Calculated properties

Crystal	Space group	System	Method	Result	lab value
PbFeO(BO3)	Pnma	-	HSE	calculated Eg 3.58 eV	-
AlNaK3H6	P-3m1, #164	-	HSE	calculated smallest direct band-gap energy Eg,dir 0.79 eV	-
K2CoO3	P-1	-	r2SCAN+U	net magnetic moment μ 0.00 μ_B/atom	-
Cr4K3F12	Amm2, #38	-	r2SCAN+U	density ρ 3.38 g/cm³; total density of states (TDOS) at EF 0.091 per eV per atom	-
CoI6	I4_1/a, #88	-	r2SCAN+U+rVV10	mean atomic volume 44.9 A^3/atom	-
Ni3Ti2Ca2Si3	Pm, #6	-	GGA-PBE	density ρ 3.95 g/cm³; E_compound − E_competing phases 41 meV per atom; cohesive energy 4.88 eV/atom; total density of states (TDOS) at EF 0.59 per eV per atom	-
YMn2H6	F-43m	-	r²SCAN	density ρ 4.63 g/cm³; E_compound − E_competing phases -38 meV per atom; cohesive energy 3.11 eV/atom	-
AuTlSe3	C2/c, #15	-	vdW-DF3-opt2	density ρ 7.88 g/cm³; total density of states (TDOS) at EF 0.285 per eV per atom	-
CsMgAuTe2	Cmme	-	r²SCAN	net magnetic moment μ 0.00 μ_B/atom	-
MnLa2LiO6	R-3, #148	-	r2SCAN+U	density ρ 6.33 g/cm³; E_compound − E_competing phases 52 meV per atom; total density of states (TDOS) at EF 0.51 per eV per atom	-
Sb4H3Cl9	Pm, #6	-	r2SCAN+D4	total (electronic + ionic) dielectric constant 12.3	-
Li3Sb5O13	R3, #146	-	r²SCAN	mean atomic volume 12.9 A^3/atom	-
W2Cr2Sr3O12	P-4m2, #115	-	r²SCAN	net magnetic moment μ 0.00 μ_B/atom	-
Cr2BiAgO6	R3, #146	-	r²SCAN	highest magnetic moment on any atom 1.98 Bohr magnetons; volume magnetization μ0M 0.42 T; abs((N_↑ − N_↓)/(N_↑ + N_↓)) at EF 100 %; energy change from FM to the most stable non-FM ordering 39 meV per magnetic atom	-
EuMg2Bi2	P-3m1	-	r²SCAN	G 26 GPa; Young modulus 64 GPa	-
Co8Ge	I4/mmm	-	r²SCAN	mean atomic volume 11.1 A^3/atom	-
Pb3I5Br	P-1, #2	-	GGA-PBE	density ρ 3.62 g/cm³; E_compound − E_competing phases 19 meV per atom; cohesive energy 2.56 eV/atom	-
Rh2CoSe4	C2/m, #12	-	r2SCAN+rVV10	calculated Eg 0.00 eV	-
La5Ni2Sn	I4/mcm	(112) surface	learned potential, on a structure that it relaxed and DFT didn't	MLIP adsorption energy of H (MLIP-relaxed structure, no DFT relaxation) -0.83 eV; MLIP adsorption energy of C (MLIP-relaxed structure, no DFT relaxation) 1.12 eV; MLIP-predicted adsorption energy difference (H minus C) at the MLIP-optimized geometry without DFT reoptimization -1.96 eV	-
Hg3AsSe4Br	P63mc	-	HSE06+D3	mean atomic volume 26.2 A^3/atom	-
Eu3(PO4)2	R-3m	-	PBE0	electronic band gap at the PBE0 level 3.97 eV	-
Cu2MgMn3O8	R-3m	-	r2SCAN+rVV10	net magnetic moment μ 0.64 μ_B/atom	CuMg0.5Mn1.5O4 (alloy, spinel, Fd-3m): saturation moment per atom = 0.489 μB (4.2 K, treated at 900 C in O2, cooled very slowly)
AuBiTe2	R-3m, #166	-	r2SCAN+rVV10	net magnetic moment μ 0.00 μ_B/atom	-
Ba2NI	P-3m1	-	HSE	calculated smallest direct band-gap energy Eg,dir 2.27 eV	-
KVBr3	P63/mmc	-	r2SCAN+U+rVV10	E_form -1.51 eV/atom	-
AlF3	Pm-3m, #221	-	r²SCAN	calculated smallest direct band-gap energy Eg,dir 9.52 eV	AlF3 (R-3c): band gap = 11.0 eV (approximate value)
Te2SO7	Pmn2_1, #31	-	r2SCAN+rVV10	frequency of the lowest-lying optic mode at the zone centre 58 cm^-1; highest Γ-point phonon frequency including LO–TO splitting 1228 cm^-1	-
Ba2TeF2	I4/mmm, #139	-	r2SCAN+rVV10	density ρ 5.54 g/cm³; E_compound − E_competing phases -20 meV per atom; cohesive energy 5.14 eV/atom	-
CuS2	P-3, #147	-	r²SCAN	mean atomic volume 21.6 A^3/atom	CuS2 (P21): volume = 15.46 Å³/atom (293 K, diffraction)
TaNi2Se3	P2_1/m, #11	-	r2SCAN+rVV10	mean atomic volume 19.2 A^3/atom	-
gamma′-AlNi3	-	-	GGA-PBE	density ρ 7.43 g/cm³; E_compound − E_competing phases -48 meV per atom; cohesive energy 4.86 eV/atom; total density of states (TDOS) at EF 0.81 per eV per atom	density = 7.5 g/cm³, cohesive energy = 4.62 eV per atom (L1_2)
Si2H5O(OH)	P21	-	r2SCAN+D4	E_form -0.79 eV/atom	-